Calculations on Pb2GaNbO6 [P4/mmm] with r²SCAN yield a mass density of 8.836 g/cm3, a mean nearest-neighbour distance of 2.116 Å, an a of 3.983 Å, a c of 7.971 Å and a mean bond length between the Ga site and its 6 nearest neighbours of 1.999 Å.

Calculations on alpha-MoTe2 (-0.5% uniaxial strain along [1-100]) with r2SCAN+rVV10 yield a lowest Γ-point phonon frequency excluding acoustic modes (imaginary reported as negative) of 23.69 1/cm, a mean phonon thermal conductivity κph at a temperature of 300 K of 18.88 W/(m·K), a phonon thermal conductivity perpendicular to the c-axis at 300 K of 27.09 W/(m·K), a κL along the c axis at 300 K of 2.472 W/(m·K) and a Tr(κL)/3 at 300 K with zero isotopic mass variance of 20.23 W/(m·K). In the lab, unstrained MoTe2 (P63/mmc) shows a thermal conductivity of 19 W/(m K) (single crystal, in the basal plane, 300 K, beam-offset TDTR) and a thermal conductivity of 2.5 W/(m K) (single crystal, along c, 300 K, TDTR).

With HSE06+D3(BJ), we obtain for Te2O3F2 [P-1] (+2% biaxial strain in the (001) plane, other dimensions held) (remark: without LO-TO splitting) a highest phonon wavenumber at q = 0 (without LO–TO splitting) of 768 1/cm.

With HISS, we obtain for MgScZnSn [F-43m] a cell volume per atom of 20.5 A^3/atom.

With SOGGA, we obtain for YFe2Ga2C [P4/mmm] (-1.5% biaxial strain in the (001) plane) a lowest Γ-point phonon frequency excluding acoustic modes (imaginary reported as negative) of 131.5 1/cm.

With GGA-PBEsol, we obtain for BeZnTe2 [Pmn21] (+1.2% uniaxial strain along [001]) a low-frequency dielectric constant of 10.1.

Calculations on FeCo2NiB2 [Fmm2] with r²SCAN yield a DOS within ~0.4 eV of EF of 0.608 states/eV per atom, a spin polarization near EF of -60.18 % and a max. atomic spin moment ms of 2.598 μB.

Calculations on TiPtAl [P63/mmc] with GGA-PBEsol yield a cell volume per atom of 15.0 A^3/atom.

With BLYP, we obtain for ordered Hf0.5Ti0.5Pd2Al [P-6m2] (remark: doubtful: it includes the strain energy of another functional's geometry) a ΔHf of -0.74 eV atom⁻¹.

With r²SCAN, we obtain for chalcopyrite AgGaS2 [I-42d] a cell volume per atom of 21.5 A^3/atom. Experimentally, AgGaS2 (I-42d) has a volume of 21.15 Å³/atom (diffraction).

Calculations on spinel CdRh2O4 (on the lattice of ZnRh2O4) with GGA-PBEsol yield a calculated lowest direct band-gap energy E_dir of 0.941 eV.

With vdW-DF-cx, we obtain for MoSbBi [I4/mmm] (remark: doubtful: it includes the strain energy of another functional's geometry) a ΔHf of 0.10 eV atom⁻¹.

Calculations on SnSb2Te4 [R-3m] (-1.5% uniaxial strain along [1-100], other dimensions held) with rVV10 yield a lowest Γ-point phonon frequency excluding acoustic modes (imaginary reported as negative) of 33.16 1/cm.

Calculations on Mo3IrPt2 [P4/mmm] with OFR2 yield a cell volume per atom of 14.9 A^3/atom.

Calculations on Cd4S2SeTe [P-4m2] with DD-r2SCANH+SOC yield a calculated lowest direct band-gap energy E_dir of 1.579 eV.

With GGA-PBEsol, we obtain for Ag2GeTe3 [Imm2] a K0 of 49 GPa.